DFT results

rutile SnO2 [P42/mnm], -1% biaxial strain in the (001) plane / PBE0 / calculated minimum direct energy gap: 3.589 eV; vs experimental value: SnO2 (P42/mnm): band gap = 3.6 eV (n-type)
BiTlS2 [R-3m] / DFT-PBE / cell volume per atom: 27.9 Å³ per atom; vs experimental value: volume = 26.59 Å³/atom (295 K, diffraction)